orthorhombic Ca3Cu4Si4(114) surface (Immm) | r²SCAN | specific surface energy 1.1 J m⁻²
wurtzite MgS (P63mc) | r²SCAN | lattice thermal conductivity along the a axis at room temperature from the Boltzmann transport equation with r2SCAN 39.77 W/m·K | κL along b at room temperature (r2SCAN, phonon BTE) 39.77 W/m·K | c-axis phonon thermal conductivity κph at room temperature (Boltzmann transport equation, r²SCAN meta-GGA) 42.24 W/m·K | phonon mean free path at which the normalized cumulative κL reaches 0.5 (BTE with r2SCAN, T = 300 K) 69.3 nm | isotope-pure κph at room temperature, averaged over directions (BTE, r2SCAN) 43.02 W/m·K | four-phonon scattering fraction for heat-carrying modes at room temperature from the Boltzmann transport equation with r2SCAN 13.8 %
In2VO5 (Pna21) | r²SCAN+U | V/N 12 Å^3/atom; vs experiment: In2VO5 (Pnma): volume 11.62 Å³/atom (diffraction)
tetragonal CdZnGe2P4 (I-4) | HSE | computed smallest direct gap 1.91 eV
orthorhombic TiVP (Pnma) | r²SCAN | computed bandgap energy 0.0 eV
orthorhombic CrSeCl (Pmmn) | r²SCAN+rVV10 | bulk modulus K 36 GPa
orthorhombic Ca3In2O6 (Pmc2_1) | r²SCAN with independent particles and HSE06's gap, at long wavelengths | static birefringence Δn (IPA) 0.036 | static refractive index in the independent-particle approximation 1.91
triclinic Fe5(PO4)4 (P-1) | r²SCAN | G 44 GPa | E 113 GPa
rhombohedral Pt2Cu3 (R-3m) | r²SCAN | a* − b* -6.6
orthorhombic ordered Mg0.4Cd0.6Se (Cmc2_1) | r²SCAN, for one domain at 0 K | magnitude of d33 along [001] 7.2 pC/N
orthorhombic Ta3O7F (Cmmm) | r²SCANh | computed smallest direct gap 3.25 eV | computed Eg^SOC 2.75 eV | theoretical density 7.22 g/cm3 | E_compound − E_competing phases 73 meV/atom
body-centered tetragonal In | GGA-PBEsol | theoretical density 7.45 g/cm3 | E_compound − E_competing phases 0 meV/atom | density of states at the Fermi level 0.42 per eV per atom; vs experiment: density 7.31 g/cm³ (A6, 298 K)
triclinic Ba2Ti11O24 (P1) | DD-r²SCANH with spin-orbit coupling | computed bandgap energy 4.9 eV
monoclinic Ga2TeSe2(100) surface (Cc) | r²SCAN | specific surface energy 0.4 J m⁻²
monoclinic Mg2TeO5 (C2/c) | HSE | computed smallest direct gap 4.69 eV | computed Eg^SOC 4.54 eV | theoretical density 4.81 g/cm3 | E_compound − E_competing phases 10 meV/atom
rhombohedral La3O3Se (R-3) | r²SCAN+rVV10 | G 44 GPa | E 113 GPa